How well do first-principles methods describe C20H14 (P21)?

### Volume
| source | value | notes |
|---|---|---|
| r2SCAN+rVV10 | 9.43 Å³/atom | calculated |
| measured | 9.96 Å³/atom | 180 K, diffraction |